Calculated properties

Compound, Space group, System, Theory, Remark, Result, measured
rhombohedral BrClK₂O₆, "R3m, No. 160", -, DFT-r2SCAN, doubtful, c-axis length 16.56 Å; average distance between Br and its 3 nearest neighbours 1.670 Å, -
cubic F₆PdRb₂, "Fm3̄m, No. 225", -, DFT (LDA), -, mean atomic volume 15.3 Å3/atom, volume 17.48 Å³/atom (diffraction)
hexagonal Li3P, P63/mmc, -, GLLB-SC, -, "calculated direct gap E_g,dir 3.285 eV", -
rock-salt magnesium telluride, -, -, DFT-PBEsol, without LO-TO splitting, highest phonon wavenumber at q = 0 (without LO–TO splitting) 158 cm^-1, "MgTe (phase not stated): zone-centre TO phonon 235 cm⁻¹ (300 K, Raman spectroscopy)"
CaGaC, P4/nmm, -, SevenNet-l3i5 (machine-learned potential), -, min. optical phonon freq. at Γ (imag. as negative) 77.11 cm^-1, -
ZnCd3Te4, P-43m, -, DFT-PBEsol, -, mean atomic volume 32.6 Å3/atom, -
trigonal GaHSnSr, "P3m1, No. 156", fixed SrGaGeH cell, DFT-PBEsol, doubtful: the gap is so narrow that the bands may be crossed or inverted, calculated band gap 0.04 eV, -
hexagonal molybdenum monoboride (MoB), "P6̄m2, No. 187", -, DFT-r2SCAN, -, "density of electronic states g(E) within roughly 0.2 eV on either side of the Fermi level 0.878 states/eV per atom; Fermi velocity averaged over the Fermi surface 4.230 10⁵ m/s; Drude ħω_p (rms average over x, y and z) 6.909 eV; intraband plasma energy for polarisation parallel to the basal plane 6.331 eV; bare c-axis plasma frequency ω_p,c 7.940 eV; product of resistivity and electron mean free path, averaged over directions 5.441 10⁻¹⁶ Ω m²", -
cubic boron nitride, -, "-3% (110) biaxial strain, out-of-plane dimension fixed", GFN1-xTB (tight binding), -, "calculated direct gap E_g,dir 9.961 eV", "BN (hexagonal (h-BN), P63/mmc): smallest direct gap 6.4 eV (film, 300 K, photocurrent spectroscopy)"
iridium (Ir), -, uniaxially strained by +2.4% along [001], PET-MAD-S 1.6 (machine-learned potential), -, energy difference ΔE with respect to the unstrained lattice 9.466 meV per atom; stress along the uniaxial loading direction (positive for tension) 9.027 GPa, -
antifluorite potassium sulphide, -, uniaxially strained by +1% along [111], DFT-PBE, -, mean atomic volume 34.9 Å3/atom, unstrained K2S (Fm-3m): volume 33.65 Å³/atom (diffraction)
body-centered tetragonal indium, -, "biaxial ε_∥ = +1%, (001) plane", DFT-PBEsol, -, density 7.393 g/cm3; mean nearest-neighbour distance 3.276 Å; relative change in the (001) interplanar spacing -1.230 %, "unstrained In (distorted ccp, I4/mmm): density 7.31 g/cm³"
rhombohedral O₃SbTl, "R3̄, No. 148", -, DFT-PBEsol, -, elastic constant C33 13.98 GPa; elastic constant C44 11.03 GPa; Voigt-Reuss-Hill Poisson ratio ν_VRH 0.247; polycrystalline longitudinal sound velocity 2.906 km/s; transverse sound velocity v_t of the polycrystalline aggregate 1.685 km/s; θ_D^el 213.3 K, -
L12 Pt₃Sn, -, "biaxial ε_∥ = +2%, (001) plane", r2SCAN+SOC, -, mean atomic volume 16.5 Å3/atom, unstrained Pt3Sn (Pm-3m): volume 16.00 Å³/atom (diffraction)
cubic Laves phase LaMg₂, -, -, DFT-PBEsol, -, ρ(300 K) 63.9 micro-ohm cm, -
tetragonal ordered In₀.₅Ga₀.₅N, "P4̄m2, No. 115", "biaxial ε_∥ = +2%, (110) plane", DFT-PBEsol, doubtful: the gap is so narrow that the bands may be crossed or inverted, "calculated direct gap E_g,dir 0.143 eV", "In0.5Ga0.5N (alloy, wurtzite, P63mc): band gap 1.75 eV (film, 295 K, optical absorption)"